Simulation summary

| Compound | Space group | System | Method | Remark | Result | experiment |
|---|---|---|---|---|---|---|
| tetragonal Co2B | I4/mcm, No. 140 | - | DFT-PBE | - | DOS near EF (about ±0.4 eV) 1.048 states/eV per atom; spin polarization near EF -51.16 %; maximum local spin moment 1.047 μB | ordered moment = 0.8 μB (tetragonal CuAl2-type, for Co) |
| InSbTe2Se | - | atomically thin sheet | MACE-MPA-0 (machine-learned potential) | - | E_mix (reference: InSbTe3 and InSbSe3 sheets of the same type) 21.18 meV/atom | - |
| Cr4MoW3N8 | P-3m1 | - | PET-OMat-S (machine-learned potential) | - | ΔEf -0.44 eV atom⁻¹ | - |
| spinel CdIn2O4 | - | lead replacing indium (PbIn), 1 in 8 | DFT-PBEsol | doubtful: it includes the strain energy of another functional's geometry | ΔE_sub 2.01 eV | - |
| cubic Si4Sn3Ge | P-43m, No. 215 | - | PET-OMAD-S (machine-learned potential) | - | VRH shear modulus G 31.97 GPa; Hill-averaged Young's modulus 81.74 GPa; highest Γ-point phonon frequency of the simulation cell 356.8 1/cm; alloy formation enthalpy from the F-43m parent compounds SiGe and SiSn 19.05 meV/atom; Voigt-Reuss-Hill Poisson ratio ν_VRH 0.278; empirical-model Hv 4.828 GPa | - |
| cubic C | Ia-3, No. 206 | - | DFT-PBEsol | - | cell volume per atom 5.5 Å³ per atom | C (Fd-3m): volume = 5.67 Å³/atom (293 K, diffraction) |
| Na2HgO2 | - | (110) film, about 7 Å thick | hybrid DFT (HSE06) | - | computed band gap Eg 3.39 eV | - |
| Pb3ZrTi2O9 | Cm | - | hybrid DFT (HSE06) | - | computed width of the largest electronic gap close to EF 3.348 eV; computed HOMO-LUMO energy gap ΔEHL 3.348 eV | - |
| orthorhombic AgInS2 | Pna21, No. 33 | (110) surface plane, 10.6 Å film | r2SCAN+rVV10 | - | electron affinity 4.92 eV | - |
| Hg4Te3Se | P-43m | Sb substituting for Se, 1 in 4 | DFT-PBEsol | - | computed HOMO-LUMO energy gap ΔEHL 0.000 eV | - |
| tetragonal Co2Cu2Al | I4/mmm, No. 139 | - | DFT-PBE | - | magnetization M 0.27 μ_B/atom | - |
| Al2Cu | P-3m1 | neutral Al vacancy, under +2% of biaxial strain in the (0001) plane ({111} on the underlying cubic axes), 27-atom cell | SCAN | doubtful | DOS near EF (about ±0.4 eV) 0.342 states/eV per atom | - |
| orthorhombic WMo | Cmmm, No. 65 | neutral vacant molybdenum site (VMo), 32-atom cell | DFT-PBE | - | DOS near EF (about ±0.4 eV) 0.556 states/eV per atom | - |
| cubic KTlCr2F6 | Fm-3m, No. 225 | lead replacing thallium (PbTl), 1 in 4 | revPBE | - | net spin magnetisation per cell 33 μB; maximum local spin moment 3.579 μB | - |
| trigonal NbTiN2 | P-3m1, No. 164 | (10-10) surface plane, 5.0 Å film | DFT-PBEsol | - | DOS near EF (about ±0.2 eV) 0.616 states/eV per atom | - |
| trigonal PdNi2 | P-3m1, No. 164 | - | EAM (force field) | - | VRH shear modulus G 53.34 GPa; Hill-averaged Young's modulus 142.5 GPa; elastic stiffness coefficient c11 233.2 GPa; elastic stiffness coefficient c12 108.5 GPa; elastic stiffness coefficient c13 91.98 GPa; elastic stiffness coefficient c33 248.1 GPa | - |
| tetragonal Mg2CdZnO4 | P4mm, No. 99 | (110) surface plane, 8.8 Å film | DFT-PBEsol | - | electron affinity 3.60 eV | - |
| trigonal Cd2PCl | P3m1, No. 156 | (11-20) surface plane, 8.6 Å film | PBE+D3(BJ) | - | ionization potential 5.31 eV | - |
| CsICl2 | R-3m | neutral Cl vacancy, 32-atom cell, from the pure elements | DFT-PBEsol | doubtful: it includes the strain energy of another functional's geometry | E_f 2.01 eV | - |
| hexagonal Ru5Pt | P-6m2, No. 187 | under +1.5% of biaxial strain in the (0001) plane | DFT-PBE | - | cell length a 2.776 Å; lattice constant c 12.93 Å | - |
| wurtzite AlAs | P63mc, No. 186 | - | DFT-PBEsol | - | computed width of the largest electronic gap close to EF 1.615 eV; computed HOMO-LUMO energy gap ΔEHL 1.615 eV | AlAs (F-43m): band gap = 2.16 eV |
| monoclinic TiZrTe4 | P2/m, No. 10 | - | rev-vdW-DF2 | doubtful: the k-mesh, or the interpolation on it, may be too coarse | DOS near EF (about ±0.2 eV) 0.380 states/eV per atom | - |
| trigonal CdZnTe2 | P3m1, No. 156 | neutral vacant zinc site (VZn), 36-atom cell, from the pure elements | DFT (r2SCAN) | - | E_f 2.56 eV | - |
| rhombohedral Pb3CdS4 | R-3m, No. 166 | (11-20) surface plane, 6.1 Å film | DFT-PBE | - | electron affinity 4.32 eV | - |